Computed values

When SiO2 (P6222) is measured, the volume is 13.23 Å³/atom (diffraction). According to rigid-ion Morse (force field), SiO$_{2}$ (space group P6$_{2}$22) has a volume of 13.8 Å³/atom.

At the r2SCAN level, the (10$\bar{1}$0) surface of K$_{2}$TiF$_{6}$ (space group P$\bar{3}$m1) (9.9 Å thick layer) shows an ionization energy of 7.85 eV.

At the optB88-vdW level, Ta2Mo2SSe7 (space group P3m1) shows a formation energy of -0.83 eV/atom.

At the PBE+D3(BJ) level, a 2D form of Bi$_{3}$SbTe$_{6}$ (space group Cm) (2 ML) shows a cleavage energy of 0.46 J/m2.

According to PBEsol, the (100) surface of ordered Ta$_{0.5}$Nb$_{0.5}$N (space group Imm2) (4.4 Å thick layer) has a calculated band gap of 0.00 eV.

According to PBE, Te-site P (P$_{\mathrm{Te}}$) (site 4 of 5) in ordered Pb$_{2}$ZnSe$_{0.5}$Te$_{2.5}$ (space group Pm) (P doping level: 10%) has a calculated widest gap near the Fermi level of 0.227 eV and a calculated gap between filled and empty levels of 0.000 eV.

According to PET-OMAD-S (machine-learned potential), SiC$_{3}$ (space group P$\bar{4}$m2) has a highest zone-centre vibration of the computed cell of 1034 cm⁻¹.

According to LDA, the (110) surface of RuCuAl2 (space group P4/mmm) (4.3 Å film) has a work function of 4.97 eV.

At the PBE level, the (010) surface of Ga$_{3}$AsBi$_{2}$ (space group Imm2) (13.0 Å thick layer) shows a density of states within about 0.2 eV of the Fermi level of 0.042 states/eV per atom.

At the PET-OMat-S (machine-learned potential) level, ordered Ta$_{0.5}$Nb$_{0.5}$As$_{0.25}$P$_{0.75}$ (space group Cm) shows a formation energy of -0.86 eV/atom.

According to PBEsol, TaSiC$_{2}$ (space group R3m) has a lattice constant a of 3.191 Å, a lattice constant c of 16.57 Å, a density of 7.945 g/cm³, a mean distance to the nearest neighbour of 1.957 Å and a shortest distance between two atoms of 1.918 Å.

At the r2SCAN level, the (010) surface of In$_{2}$AlP$_{2}$Sb (space group Imm2) (4.3 Å thick layer) shows an electron affinity of 3.42 eV.

According to PBEsol, Al$_{3}$S$_{4}$ (space group I4$_{1}$/amd) has a lattice constant a of 7.070 Å and a lattice constant c of 9.992 Å.

At the MACE-MPA-0 (machine-learned potential) level, a neutral Si-on-Zn antisite (Si$_{\mathrm{Zn}}$) in Co$_{3}$ZnSi$_{5}$ (space group P3m1) (36-atom host supercell, chemical potentials taken from the elemental phases) shows a formation energy of -1.08 eV.

According to PBE, CaPbB₄C₄ (space group I422, #97) has a density of 4.801 g/cm³, a mean distance to the nearest neighbour of 1.805 Å, a lattice constant a of 5.381 Å, a lattice constant c of 8.089 Å, a mean distance from Ca to its 16 nearest neighbours of 2.882 Å and a mean distance from Pb to its 16 nearest neighbours of 2.882 Å.

According to PBEsol, ordered Ta$_{0.5}$Nb$_{0.5}$P (space group P$\bar{6}$m2) has a volume of 15.5 Å³/atom.